* Rh2In3 [P-3m1], -1.6% uniaxial strain along [0001]: HISS density of states N(E) averaged over approximately EF ± 0.2 eV 0.501 states/eV per atom, energy relative to the unstrained structure 3.004 meV per atom, σ_uniaxial (tensile > 0) -3.033 GPa
* tetragonal ZrIn3 [#139]: HSEsol density of states N(E) averaged over approximately EF ± 0.2 eV 0.295 states/eV per atom, average vF 7.641 10⁵ m/s
* MnP-type nickel monosilicide [#62]: PET-OMAD-S (machine-learned potential) volume 11.8 A^3/atom; vs experiment: volume 12.15 Å³/atom (diffraction)
* tetragonal Ta2MoSi [#131]: LDA calculated bandgap 0.00 eV
* monoclinic Cd3PBrI2 [#6], on the lattice of Cd3PClI2: PBEsol (remark: without LO-TO splitting) ω_max(Γ) 352 cm-1
* CoNi2 [I4/mmm], +1% biaxial strain in the (001) plane, other dimensions held: SevenNet-0 (machine-learned potential) minimum optical phonon frequency ω_min at the Γ point (imaginary modes negative) 161.6 cm-1
* orthorhombic LaLuCo2Si2 [#74]: r2SCAN (remark: doubtful: the cell and its end members may not have kept one structure) mixing enthalpy with respect to P4/nmm LaCoSi and P4/nmm LuCoSi 30.64 meV per atom
* In4As3Sb [P3m1]: PBEsol+D3(BJ) ΔEf -0.06 eV/atom